Simulation summary

At the DFT (PBEsol) level, Pd<sub>5</sub>AuIn<sub>4</sub> (Immm) shows a volume of 18 Å³/atom.

At the mBEEF level, MgCo<sub>2</sub>Sn (P4/mmm) shows a volume of 14 Å³/atom.

At the B1WC level, Na<sub>2</sub>BePbP<sub>2</sub> (P3m1) shows a volume of 21 Å³/atom.

At the hybrid DFT (HSE06) level, Lu<sub>3</sub>Al<sub>7</sub> (Cmmm) shows a volume of 20 Å³/atom.

According to DFT (PBEsol), Sr<sub>2</sub>Cu<sub>2</sub>O<sub>5</sub> (Pbam) has a volume of 12 Å³/atom.

According to PET-OMat-S (machine-learned potential), TaNb<sub>3</sub>As<sub>2</sub>N<sub>2</sub> (Cm) (at 3 gigapascals) has a volume of 14 Å³/atom.

According to hybrid DFT (HSE06), SnSe (P-6m2) has a volume of 27 Å³/atom. As measured, SnSe (Fm-3m) has a volume of 27.27 Å³/atom (diffraction).

According to DFT (PBEsol), Hg<sub>5</sub>ZnSTe<sub>5</sub> (P3m1) has a volume of 32 Å³/atom.